Simulation summary

[GGA-PBE] Al₂RhRu in P4/mmm, No. 123, ε_[110] = -2%, uniaxial: cell parameter a = 2.979 angstrom, unit-cell edge length c = 6.039 angstrom, mass density = 7.998 g cm⁻³, avg. NN distance rNN = 2.560 angstrom, shortest Rh–neighbor distance in the first coordination shell = 2.591 angstrom, distance from rhodium to the furthest atom in its first coordination sphere = 2.633 angstrom
[HSE06@PBE] Mo₂S₃Se, atomically thin sheet (remark: doubtful): ionization potential = 6.10 eV
[r²SCAN] CsK2Cr2F9 in P-62c: total magnetic moment per atom = 0.00 μB per atom
[r²SCAN] alpha-PbO2-type tin dioxide: computed minimum vertical band gap = 2.053 eV [observed: SnO2 (Pbcn): band gap = 3.74 eV (film, optical transmission)]
[LDA] PbBaO₂S in P4/mmm, No. 123, P = 10 GPa: average volume per atom = 17.5 Å³/atom
[WC] PbCa₂BaO in P4/mmm, No. 123: lowest zone-center optical phonon frequency (negative if imaginary) = 49.64 1/cm
[r²SCAN] BeF₂ (beryllium fluoride) in Fm3̄m, No. 225 (remark: doubtful: it includes the strain energy of another functional's geometry): energy per atom referenced to the P3121 structure = 918.6 meV atom⁻¹
[LDA] SnAg₂Au₃ in C2/m, No. 12, ε_biax = -1.2% in the (001) plane: D(E) averaged from about 0.2 eV below to about 0.2 eV above EF = 0.210 states/eV per atom, ⟨σ∥⟩ (tension positive) = -3.147 GPa
[PET-OMat-S (machine-learned potential)] Mo₃WSe₈ in Pm, No. 6 (remark: doubtful: it includes the strain energy of another functional's geometry): E_f = -0.51 eV atom⁻¹
[HSE03] VCuI2F in C2/m: total magnetic moment per atom = 0.00 μB per atom
[SevenNet-l3i5 (machine-learned potential)] SnHfPb₂O₆ in Fm3̄m, No. 225, P = 4.5 GPa: average volume per atom = 13.8 Å³/atom
[PET-OMAD-S (machine-learned potential)] K₂TaCl₆ (potassium hexachlorotantalate(IV)) in Fm3̄m, No. 225: average volume per atom = 26.0 Å³/atom [observed: volume = 27.72 Å³/atom (293 K, diffraction)]
[LDA] AlB₅As₆ in Amm2, No. 38, P = 2 GPa: computed electronic band gap = 0.00 eV
[PET-OMat-S (machine-learned potential)] B2 TiRu in Pm-3m: average volume per atom = 14.6 Å³/atom [observed: volume = 14.47 Å³/atom (diffraction)]
[GGA-PBEsol] TaTi in Cmmm, No. 65, ε_[100] = +2.4%, uniaxial: D(E) averaged from about 0.2 eV below to about 0.2 eV above EF = 1.856 states/eV per atom, average vF = 3.432 10⁵ m/s
[GGA-PBE] ZnLi₂OSe in P4/mmm, No. 123, uniaxial strain ∥ [100]: +2.4%, transverse dimensions constant: E(ε) − E(0) = 2.430 meV atom⁻¹, axial stress under uniaxial loading (tensile positive) = 2.665 GPa